Formula & Symmetry & Case & Method & Remark & Net moment [μB/atom] & observed \\
\hline
TlFe5O8 & C2/m & - & PBE+U & - & 0.50 & - \\
VNiSi & F-43m & - & PBE & - & 0.30 & - \\
CoZnTe2 & P-4m2 & +3% biaxial strain in the (001) plane & PBEsol & - & 0.00 & - \\
SrRuNO$_{2}$ & P4/mmm & - & r2SCAN & - & 0.17 & - \\
nickel & - & - & PBE & - & 0.67 & saturation moment per atom 0.61 μB (fcc) \\
Ni$_{6}$AuHg & P$\bar{6}$m2 & - & PBEsol & - & 0.30 & - \\
Mn$_{2}$NiNb$_{2}$O$_{8}$ & C2/c & - & PBE+U & - & 0.00 & - \\
NdAu2Ge2 & I4/mmm & on the lattice of NdAu2Si2 & LDA+SOC & - & 0.68 & - \\
ScFe$_{2}$ & Fd$\bar{3}$m & - & r2SCAN & - & 1.05 & ScFe2 (P63/mmc): saturation moment per atom 0.7733 μB (powder, 4 K, magnetometry) \\
Eu$_{3}$TiO$_{5}$ & I4/mcm & - & PBE+U & - & 2.33 & - \\
CrFeAs & P$\bar{6}$2m & - & PBE & not the ground state & 0.69 & - \\
hexagonal FeGe & P6/mmm & - & PW91 & - & 0.66 & FeGe (cubic B20, P213): saturation moment per atom 0.5 μB \\
GdYSi4 & I-4m2 & +3.38% shear strain between [001] and [100] & WC & - & 1.13 & - \\
FeSe2 & P-3m1 & - & PBE+D3(BJ) & not the ground state & 0.48 & - \\
Ru$_{2}$Co$_{3}$Ni$_{3}$ & P$\bar{4}$m2 & - & PBE & - & 1.15 & - \\
Pd$_{4}$Co$_{2}$Si$_{3}$ & Amm2 & spins ferromagnetic & PBE & - & 0.10 & - \\
Ba$_{2}$Mn$_{3}$As$_{2}$O$_{2}$ & I$\bar{4}$m2 & - & r2SCAN & - & 0.50 & - \\
Re$_{2}$S$_{3}$Se & P3m1, trigonal & - & LDA & - & 0.00 & - \\
La2NiAlO6 & R-3 & - & PBEsol & - & 0.10 & - \\
NiFe & I41/amd & - & PBE & - & 1.63 & Fe0.5Ni0.5 (alloy, Fm-3m): saturation moment per atom 1.69 μB (experimental value quoted from Swartzendruber et al.) \\
Ca$_{4}$Co$_{6}$O$_{13}$ & Fmm2 & - & r2SCAN & - & 0.00 & - \\
Ag$_{2}$MnV$_{3}$O$_{8}$ & P31c & - & PBE+U & - & 0.57 & - \\
MnFe$_{2}$Pt & Pmm2 & +3% biaxial strain in the (100) plane & r2SCAN & - & 2.51 & - \\
Rb2FeV2O7 & P-421m & - & PBE+U & - & 0.33 & - \\